DFT results

With DFT (r2SCAN), we obtain for zirconium gallium antimonide (ZrGaSb) in I4/mmm, No. 139 a cell volume per atom of 22 Å3/atom.

With DFT (r2SCAN), we obtain for NaCl-type cadmium selenide an enthalpy of formation of -0.7 eV/atom. As measured, CdSe (hexagonal, P63mc) has a formation enthalpy of -144.8 kJ/mol, or -0.7504 eV/atom (298 K).

With HSE (33% exact exchange) with PBEsol spin-orbit shift, we obtain for CuBr–CuI mixed crystal with 35% CuI and Li impurities at a density of 10^17.5 cm⁻³ (growth conditions: 220 °C, anion share 1) an acceptor level above the valence band maximum of 0.207 eV.

With r²SCAN+rVV10, we obtain for Rb2AgSbCl6 in P21/c, No. 14 a calculated density of 3.56 g/cc, an energy relative to the most stable decomposition products of 3 meV atom⁻¹ and a cohesive energy of the solid of 3.08 eV/atom.

With DFT-PBE, we obtain for a (0001) slab of BaLa4Y5 intermetallic in P-6m2, No. 187 a work function Φ of 2.2 eV.

Calculations on a (010) slab of Pt2Mo-type MoNi2 (no spin) with DFT (r2SCAN) yield an E_surf of 2.9 J/m^2.

Calculations on Ba2Ru intermetallic in Fm-3m, No. 225 with DFT-PBE yield a cell volume per atom of 35 Å3/atom.

Calculations on orthorhombic KDP with DFT (r2SCAN) yield a self-trapping energy of the hole polaron of 1.74 eV and an ε_STH − ε_VBM of 3.70 eV.

With r²SCAN+rVV10, we obtain for TiSi2N4 in P-3m1, No. 164 a calculated density of 3.73 g/cc and a cohesive energy of the solid of 6.21 eV/atom.

With PET-MAD, on structures that it relaxed and DFT didn't, we obtain for a (11-21) slab of YAgPb intermetallic in P-62m, No. 189 (remark: on the YPb side of (11−21), nearest to Y) an E_ads(dissociated N2, adjacent fragments, MLIP//MLIP) of -1.13 eV.

Calculations on Au/Pd(100) (T = 350 K, F = 0.2 ML/s) with PBE hop and exchange barriers with kinetic Monte Carlo yield a fraction of atoms that exchange places with seed atoms of 0.0 %.

With r²SCAN+rVV10, we obtain for lutetium osmium silicide (LuOs2Si2) in I4/mmm, No. 139 an enthalpy of formation of -0.7 eV/atom.

Calculations on NiPtGa intermetallic in C2/m, No. 12 with DFT (r2SCAN) yield a net spin moment of 0.0 μB per atom.

With r²SCAN+rVV10, against HSE06's band edges, we obtain for calcium substituting for yttrium (CaY) in yttrium bismuth chloride (YBiCl6) in R-3, No. 148 a position of the defect's donor level below E_CBM of 4.56 eV, a height of the impurity acceptor level above the valence-band edge of 0.83 eV and a depth ΔE of the deepest defect level from the closer of Ec and Ev of 0.83 eV.

With PET-MAD, by classical dynamics, we obtain for calcium yttrium hydride (CaY3H11) in R3m, No. 160 (element: H, temperature: 600, vacancies: 2) an Arrhenius activation energy of hydrogen diffusivity with 2% of hydrogen sites unoccupied from MD simulations using a foundation potential of 0.44 eV.

With r²SCAN+U, we obtain for Na3MoO4I in P4/nmm, No. 129 a calculated Eg (direct) of 4.68 eV.

Calculations on copper aluminum hafnium selenide (CuAlHfSe4) in I-4, No. 82 with r²SCAN+rVV10 yield a calculated density of 5.65 g/cc and a cohesive energy of the solid of 4.52 eV/atom.

Calculations on LaNi2ThN4 in I-42m with DFT (r2SCAN) yield an enthalpy of formation of -0.9 eV/atom.

With r²SCAN+rVV10, we obtain for BaSbS3 in P21/c, No. 14 an enthalpy of formation of -1.1 eV/atom.

With VASP (PBEsol), we obtain for GaAs, doped with 10^19.18 cm⁻³ Zn, grown at 550 °C with anion share 0.5 and 10^−1 bar of hydrogen, annealed at 450 °C a log₁₀(p/cm⁻³) of 19.18 and a supersaturation of the dopant of -0.447 eV.

With PET-MAD (on structures that it relaxed, not DFT), we obtain for the (210) surface of ZrNiP in Pnma an energy barrier for dissociating gaseous NH3 on the surface from a machine learning force field (MLFF), with structures optimised by the same model of 0.00 eV and an activation energy for NH3* dissociation (ML potential energies and geometries) of 1.10 eV.

Calculations on Th2PaSbO5 in P4/nmm, No. 129 with r²SCAN+rVV10 yield an enthalpy of formation of -3.5 eV/atom.

Calculations on barium calcium hydride (Ba2CaH6) in P-62m, No. 189 with DFT (r2SCAN) yield a calculated band gap of 3.5 eV.

Calculations on zirconium nitride fluoride in Pmmn, No. 59 with HSE06+D3 yield a calculated Eg (direct) of 3.26 eV, a calculated density of 5.55 g/cc and an energy relative to the most stable decomposition products of 86 meV atom⁻¹.

With DFT (r2SCAN), we obtain for FeNiAl2 intermetallic in Fm-3m, No. 225 a calculated density of 5.91 g/cc, a cohesive energy of the solid of 4.57 eV/atom and a total DOS at the Fermi energy of 0.31 per eV per atom.

Calculations on TiPt3 intermetallic in Pmmn, No. 59 with DFT (r2SCAN) yield a net spin moment of 0.0 μB per atom.

Calculations on ZnSe with dopant densities of 10^15.4 cm⁻³ for N and 10^16 cm⁻³ for Cl after growth at 475 °C with anion share 0.45 with VASP (PBEsol) yield a log₁₀(p/cm⁻³) of 4.012 and an acceptor level above the valence band maximum of 0.0820 eV.

With DFT (r2SCAN), we obtain for L10 FeNi in P4/mmm a calculated density of 8.52 g/cc, an energy relative to the most stable decomposition products of -8 meV atom⁻¹, a cohesive energy of the solid of 4.76 eV/atom and a total DOS at the Fermi energy of 0.61 per eV per atom. Experimentally, FeNi (tetrataenite, P4/mmm) has a density of 8.28 g/cm³.

With DFT-PBE, we obtain for the Si–Si(O) dimer capped with H on the left and NH2 on the right at a strain of −0.5% a strain and steric energy penalty of 0.83 eV per dimer and an ionisation potential of 4.01 eV.

With r²SCAN+rVV10, we obtain for rock-salt ZrO in Fm-3m a net spin moment of 0.0 μB per atom.

Calculations on calcium nickel germanide (CaNi2Ge2) in I4/mmm, No. 139 with DFT (r2SCAN) yield a net spin moment of 0.0 μB per atom.

Calculations on PbFCl-type CaHCl in P4/nmm with r²SCAN+rVV10 yield a cell volume per atom of 16 Å3/atom. Measurements on it find a volume of 16.96 Å³/atom (diffraction).